crystal, symmetry, method, result, experiment
BaCoO2, Cmce, r²SCAN, V/N 16 Å³/atom, BaCoO2 (P3121): volume = 16.62 Å³/atom (diffraction)
cotunnite-type CaCl2, Pnma, vdW-DF-cx, V/N 22 Å³/atom, CaCl2 (Pnnm): volume = 28.09 Å³/atom (diffraction)
NiPtCl6, "R-3, #148", r²SCAN+U, V/N 21 Å³/atom, -
Ce2Ir6B3, "P-6m2, #187", GGA-PBE, magnetic moment per atom 0.1 μ_B/atom, -
LuTiSbO6, "P312, #149", r²SCAN, calculated direct band gap 3.36 eV, -
CoPdBr5, "C2/c, #15", HSE, calculated direct band gap 1.74 eV, -
YNiPt4, "R3m, #160", r²SCAN, magnetic moment per atom 0.0 μ_B/atom, -
NaCrTc2O6, "R3, #146", r²SCAN+U, maximum local magnetic moment 2.41 μB; saturation magnetization 0.32 T; energetic preference for ferromagnetism over the lowest-lying alternative ordering -138.8 meV per magnetic atom, -